Simulation summary

LDA gives hexagonal NiTaAs (P-62m) a DOS within ~0.2 eV of E_F of 0.544 states/eV per atom. PBEsol gives VFe (Pm-3m) a DOS within ~0.2 eV of E_F of 1.344 states/eV per atom, a mean Fermi velocity ⟨v_F⟩ of 2.814 10⁵ m/s, an electron spin polarization in an energy window around E_F of 60.15 % and a maximum spin magnetic moment on a single atom of 0.903 μ_B. Measurements on it find an ordered moment of 1.14 μB (CsCl type, ordered, for Fe, approximate, derived from sublattice moments of 80% ordered sample). HSE06 gives rhombohedral Al3WHf2 (R-3m) (-1.5% axial strain in the [0001] direction) a DOS within ~0.2 eV of E_F of 0.427 states/eV per atom, a strain energy of 3.044 meV/atom and a uniaxial tensile stress (negative in compression) of -3.774 GPa. HSE06 predicts that monoclinic AlPdF6 (C2/m) has a DOS within ~0.2 eV of E_F of 0.614 states/eV per atom. PBEsol gives Eu2Pd3 (Immm) a DOS within ~0.2 eV of E_F of 4.016 states/eV per atom, an electron spin polarization in an energy window around E_F of 93.22 %, a Voigt–Reuss–Hill shear modulus of 27.31 GPa, a Hill-averaged Young's modulus of 74.05 GPa, a maximum spin magnetic moment on a single atom of 6.717 μ_B and a VRH Poisson's ratio of 0.356. r²SCAN+SOC gives YZr2N3 (I4/mmm) (+0.5% biaxial strain in the (001) plane) a DOS within ~0.2 eV of E_F of 0.265 states/eV per atom, a strain energy of 1.039 meV/atom and an avg. in-plane stress (+ = tension) of 2.553 GPa. LDA (VWN) gives tetragonal MoHf2Sb (P4/mmm) a DOS within ~0.2 eV of E_F of 0.707 states/eV per atom and a mean Fermi velocity ⟨v_F⟩ of 4.191 10⁵ m/s. PBEsol gives Ca2N2F (C2/c) (+2% biaxial strain in the (001) plane, other dimensions held) a DOS within ~0.2 eV of E_F of 0.287 states/eV per atom, a strain energy of 5.447 meV/atom and an avg. in-plane stress (+ = tension) of 2.873 GPa. r2SCAN gives Cr3Rh (Pm-3m) a DOS within ~0.2 eV of E_F of 1.292 states/eV per atom and a mean Fermi velocity ⟨v_F⟩ of 3.949 10⁵ m/s. HSE06 predicts that cubic PtMoZr2 (Fm-3m) has a DOS within ~0.2 eV of E_F of 0.330 states/eV per atom, a mean Fermi velocity ⟨v_F⟩ of 4.675 10⁵ m/s, a Voigt–Reuss–Hill shear modulus of 84.84 GPa, a Hill-averaged Young's modulus of 220.1 GPa, an elastic constant C11 of 324.4 GPa and an elastic constant C12 of 108.8 GPa. HSE12 gives yuanjiangite (SnAu) (-0.5% axial strain in the [0001] direction) a DOS within ~0.2 eV of E_F of 0.299 states/eV per atom, a mean Fermi velocity ⟨v_F⟩ of 12.11 10⁵ m/s, a strain energy of 0.246 meV/atom and a uniaxial tensile stress (negative in compression) of -0.671 GPa. vdW-DF3-opt2 predicts that TaTiW (Imma) has a DOS within ~0.2 eV of E_F of 0.969 states/eV per atom. PBEsol+SOC predicts that orthorhombic Mn2Gd2Si5Ge (Amm2) has a DOS within ~0.2 eV of E_F of 0.571 states/eV per atom, a maximum spin magnetic moment on a single atom of 6.729 μ_B and a maximum on-site orbital magnetic moment (absolute value) of 0.055 μ_B. WC predicts that tetragonal Au3Ca2Sr (P4/mmm) has a DOS within ~0.2 eV of E_F of 0.658 states/eV per atom. r2SCAN gives TiNb2Mn (Immm) a DOS within ~0.2 eV of E_F of 0.807 states/eV per atom and a mean Fermi velocity ⟨v_F⟩ of 3.803 10⁵ m/s. PBEsol predicts that orthorhombic Nb2NaLiSe6 (Pmm2) has a DOS within ~0.2 eV of E_F of 0.168 states/eV per atom. r²SCAN+D3(BJ)+SOC gives hexagonal TiSTe (P-6m2) a DOS within ~0.2 eV of E_F of 0.745 states/eV per atom and a maximum spin magnetic moment on a single atom of 0.021 μ_B. PBEsol gives tetragonal Sn2VTa (I4mm) (under 1 GPa) a DOS within ~0.2 eV of E_F of 0.840 states/eV per atom and a mean Fermi velocity ⟨v_F⟩ of 3.169 10⁵ m/s. PBEsol gives orthorhombic Co2TaTiSi2 (Amm2) (under biaxial strain of -1.2% in the (010) plane) a DOS within ~0.2 eV of E_F of 0.757 states/eV per atom, a strain energy of 1.204 meV/atom and an avg. in-plane stress (+ = tension) of -1.363 GPa. r2SCAN gives tetragonal Zr3Lu (P4/mmm) a DOS within ~0.2 eV of E_F of 1.355 states/eV per atom, a mean Fermi velocity ⟨v_F⟩ of 2.722 10⁵ m/s, an isotropically averaged Drude plasma energy of 4.011 eV, a Drude plasma frequency for light polarized in the basal plane of 4.022 eV, an unscreened plasma frequency along c of 3.989 eV and a ρ_0λ averaged over transport directions of 11.48 10⁻¹⁶ Ω m². LDA (VWN)+SOC gives Pt2CdAl (P4/mmm) a DOS within ~0.2 eV of E_F of 0.344 states/eV per atom. HSE06 gives orthorhombic InNb8 (Fmmm) a DOS within ~0.2 eV of E_F of 0.754 states/eV per atom. r²SCAN+SOC gives orthorhombic TiGeSi (Cmmm) a DOS within ~0.2 eV of E_F of 0.799 states/eV per atom. r2SCAN predicts that hexagonal PtMn3 (P63/mmc) (at the lattice parameters of Mn3Pb) has a DOS within ~0.2 eV of E_F of 0.755 states/eV per atom, an electron spin polarization in an energy window around E_F of -53.77 % and a maximum spin magnetic moment on a single atom of 4.294 μ_B. As measured, unstrained PtMn3 (Pm-3m) has an ordered moment of 3 μB (for Mn, 77 K, neutron powder diffraction). r2SCAN gives Ba2Co2Zn (R-3m) a DOS within ~0.2 eV of E_F of 0.507 states/eV per atom, an electron spin polarization in an energy window around E_F of 32.10 % and a maximum spin magnetic moment on a single atom of 1.736 μ_B. PBEsol gives D022 niobium trialuminide (I4/mmm) (-2.4% (110) biaxial strain, out-of-plane dimension fixed) a DOS within ~0.2 eV of E_F of 0.153 states/eV per atom, a mean Fermi velocity ⟨v_F⟩ of 2.936 10⁵ m/s, a strain energy of 21.28 meV/atom and an avg. in-plane stress (+ = tension) of -9.617 GPa. PBEsol predicts that Nb4B2SnS (P-6m2) has a DOS within ~0.2 eV of E_F of 0.399 states/eV per atom, a Voigt–Reuss–Hill shear modulus of 105.6 GPa, a Hill-averaged Young's modulus of 264.9 GPa, an elastic constant C11 of 291.9 GPa, an elastic constant C12 of 96.50 GPa and an elastic constant C13 of 139.2 GPa. MS2 gives trigonal CrSeTe (P3m1) a DOS within ~0.2 eV of E_F of 0.431 states/eV per atom, a mean Fermi velocity ⟨v_F⟩ of 5.366 10⁵ m/s, an electron spin polarization in an energy window around E_F of 34.45 % and a maximum spin magnetic moment on a single atom of 2.786 μ_B. PBEsol gives Ti3C2N (P-3m1) (+0.8% uniaxial strain along [1-100]) a DOS within ~0.2 eV of E_F of 0.235 states/eV per atom, a strain energy of 0.953 meV/atom and a uniaxial tensile stress (negative in compression) of 3.915 GPa. AM05 gives tetragonal IrLaScSr2 (P4/mmm) a DOS within ~0.2 eV of E_F of 1.413 states/eV per atom. PBEsol predicts that orthorhombic GaLa2Si3 (Pmm2) has a DOS within ~0.2 eV of E_F of 0.607 states/eV per atom, a Voigt–Reuss–Hill shear modulus of 41.48 GPa, a Hill-averaged Young's modulus of 106.9 GPa, an isotropically averaged Drude plasma energy of 4.621 eV, a ρ_0λ averaged over transport directions of 13.44 10⁻¹⁶ Ω m² and a VRH Poisson's ratio of 0.288. PBEsol gives ε-titanium monoxide (under biaxial strain of -1.6% in the (10-10) plane) a DOS within ~0.2 eV of E_F of 0.142 states/eV per atom, a strain energy of 7.802 meV/atom and an avg. in-plane stress (+ = tension) of -7.895 GPa.